formula  space group  theory  result  lab value
Ti2MoZn  Fm-3m  anisotropic Eliashberg theory in PBEsol  superconducting temperature by anisotropic Eliashberg theory 7.6 K  -
Rb2FeF6  I4/mmm  r2SCAN  density 3.77 g/cm³; energy above competing phases -29 meV/atom; cohesive energy 3.99 eV/atom  -
KCu3PtO6  R-3m  r2SCAN  formation energy -0.86 eV/atom  -
NaOH  R3m  r²SCAN+rVV10  volume 9.7 Å³/atom  NaOH (P21/m): volume = 10.98 Å³/atom (diffraction)
hexagonal RbNiF3  P63/mmc  r²SCAN+U  formation energy -2.65 eV/atom  -
TiSi2O6  C2/c  r²SCANh  net magnetic moment 0.00 μB/atom  -
Ta3NiSe  P4/nmm  r²SCAN+rVV10  volume 17.1 Å³/atom  -
ZnIn2S4  Imma  HSE06  computed least direct gap 1.77 eV  ZnIn2S4 (hexagonal, P63mc): band gap = 2.5 eV (powder, 300 K, UV-Vis diffuse reflectance)
Fe(SO4)F  C2/c  r²SCAN+U  largest atomic moment 4.04 μB; magnetisation 0.00 T; lead of parallel spins over the best other order -56.3 meV per magnetic atom  ordered moment = 4.32 μB (for Fe, 2 K, neutron powder diffraction)
CrTaO4  I41md  r²SCAN+U  computed band gap 2.64 eV  CrTaO4 (alloy, P42/mnm): band gap = 2.82 eV (UV-vis diffuse reflectance)
NpIr2Ge2  P4/nmm  the learned potential PET-OMATPES  height above the crystal of the lowest other structure found, in a learned potential at its own relaxed structures 34 meV per atom  -
NiPd2Pt  I4/mmm  PBE  largest atomic moment 0.89 μB; magnetisation 0.39 T; size of the spin polarisation at Fermi level 68 %; lead of parallel spins over the best other order 75 meV per magnetic atom  -
Sc3CNCl2  P2/m  r²SCAN+rVV10  density 3.46 g/cm³; energy above competing phases 43 meV/atom; cohesive energy 5.91 eV/atom  -
CaLa2S4  I-42d  r²SCAN+rVV10  net magnetic moment 0.00 μB/atom  -
FeGeSb2  I-42d  r2SCAN  volume 28.1 Å³/atom  -
La2Co17  R-3m  PBE  formation energy -0.03 eV/atom  -